DFT results

1. W3VGe2Si6 (Cm, monoclinic), under biaxial strain of +2% in the (100) plane: DFT-PBEsol lattice parameter a 7.836 Å, b 4.635 Å, cell length c 9.267 Å, calculated density 9.041 g cm⁻³, mean nearest-neighbour (NN) spacing 2.590 Å, shortest bond length from Ge to its first coordination sphere 2.569 Å
2. In2GaAlO6 (R3), +4.5% biaxial strain in the (10-10) plane, other dimensions held: DFT-PBEsol strain energy Es 52.21 meV/atom, mean in-plane stress σ∥ (positive = tensile) 15.30 GPa
3. TaNi3Cu3Ga (Pmmm), at 8 GPa: revTPSS average DOS within approximately ±0.2 eV of the Fermi level 0.905 states/eV per atom
4. Pt2MnSe3 (P-3m1), on the lattice of Pt2HgSe3: DFT (LDA) mean nearest-neighbour (NN) spacing 2.517 Å, mean distance d_avg of the 6 nearest atoms from the Mn site 2.838 Å
5. wurtzite HgTe, initial structure: wurtzite: MACE-MPA-0 (machine-learned potential) bulk modulus B0 35 GPa; vs lab value: HgTe (F-43m): bulk modulus = 45.5 GPa
6. BaSrZr2O6 (Fm-3m), at 4 GPa: DFT-PBEsol cell volume per atom 14.1 Å³/atom
7. MgGeZnO3 (P3m1): DFT-PBE heat of formation -1.58 eV atom⁻¹
8. Pb7GeO8 (Cm, monoclinic), at the lattice parameters of Sn7GeO8: rev-vdW-DF2 calculated min. direct gap 1.123 eV
9. BeO (P42/mnm, tetragonal), under biaxial strain of -1% in the (001) plane: PBEsol+D3 cell volume per atom 7.0 Å³/atom; vs lab value: unstrained BeO (P42/mnm): volume = 6.97 Å³/atom (diffraction)
10. AgBP2S6, ultrathin sheet, biaxial in-plane strain ε = -1.5%: PBEsol+D3 (remark: doubtful: it relaxed to a cell whose proportions differ from the given one's by over 8%) valence band maximum below the vacuum level 5.30 eV
11. Ta3Cr2TiC6 (P3, trigonal): DFT-PBE average DOS within approximately ±0.4 eV of the Fermi level 0.498 states/eV per atom
12. SnSb2Te4, ultrathin sheet: DFT-PBEsol conduction band minimum below the vacuum level 4.31 eV
13. Sn2SiGeSe8, ultrathin sheet, biaxial in-plane strain ε = +1.2%: DFT-PBE conduction band minimum below the vacuum level 5.66 eV
14. CuGaO2 (R3m), -1.5% biaxial strain in the (0001) plane: DFT-PBEsol average DOS within approximately ±0.2 eV of the Fermi level 0.370 states/eV per atom, mean Fermi speed 1.616 10⁵ m/s, strain energy Es 3.735 meV/atom, mean in-plane stress σ∥ (positive = tensile) -2.911 GPa
15. Fe3LaSrO7 (Cmm2, orthorhombic): PBE+U net magnetic moment μ 0.42 μB/atom
16. FeO (I-4m2, tetragonal): DFT-PBE net magnetic moment μ 0.00 μB/atom
17. Ag6GeWS8 (Pm, monoclinic): DFT-PBE CBM effective mass 0.92 m0
18. Ir2CeP2 (P4/nmm, tetragonal): DFT-PBEsol heat of formation -1.08 eV atom⁻¹
19. SiGe (Cc), -3% biaxial strain in the (010) plane: CHGNet 0.3.0 (machine-learned potential) cell volume per atom 21.6 Å³/atom
20. In3AlO6 (R3): SevenNet-l3i5+D3(BJ) (machine-learned potential) heat of formation -1.97 eV atom⁻¹
21. In2PSb (R3m): PET-OMat-S (machine-learned potential) G_VRH 20.60 GPa, Young's modulus (Voigt–Reuss–Hill average) 53.37 GPa, elastic modulus C11 75.08 GPa, elastic modulus C12 27.55 GPa, elastic modulus C13 24.90 GPa, elastic modulus C33 86.53 GPa
22. TiZrHf2O8 (P-42m, tetragonal), under biaxial strain of +0.75% in the (001) plane: PET-OMat-S (machine-learned potential) cell volume per atom 11.1 Å³/atom
23. GeTiO3 (Amm2): DFT (LDA) heat of formation -2.60 eV atom⁻¹
24. SnGaMn6 (P-6m2, hexagonal), uniaxial strain ε = +0.8% along [0001]: MACE-MPA-0 (machine-learned potential) strain energy Es 0.365 meV/atom, longitudinal stress in uniaxial tension (+) or compression (−) 1.095 GPa
25. Be3HgS2Se2 (Pmm2, orthorhombic), under biaxial strain of -2% in the (010) plane: DFT-PBEsol strain energy Es 7.615 meV/atom, mean in-plane stress σ∥ (positive = tensile) -3.271 GPa
26. willemite-II Si3N4, under biaxial strain of -0.5% in the (111) plane: SevenNet-0 (machine-learned potential) cell volume per atom 9.7 Å³/atom; vs lab value: unstrained Si3N4 (P63/m): volume = 10.39 Å³/atom (200 K, diffraction)
27. Ag2LiH6 (P321, trigonal), under biaxial strain of -3% in the (10-10) plane: SevenNet-0 (machine-learned potential) strain energy Es 3.450 meV/atom, mean in-plane stress σ∥ (positive = tensile) -1.695 GPa
28. marcasite-type RuSb2 (Pnnm): RPBE bulk modulus B0 110 GPa
29. Na3In2CoO6 (C2/m): DFT (LDA) (remark: doubtful) CBM effective mass 4.52 m0
30. CuNaF2 (P4/mmm, tetragonal): DFT-PBE heat of formation -1.72 eV atom⁻¹
31. Ga2Al3N5 (R3m): DFT-PBEsol heat of formation -1.14 eV atom⁻¹
32. Al2ScInN4 (P3m1, trigonal), under biaxial strain of -1% in the (10-10) plane: DFT-r2SCAN hole effective mass mh* harmonically averaged over directions 0.855 m0, strain energy Es 2.388 meV/atom, mean in-plane stress σ∥ (positive = tensile) -3.042 GPa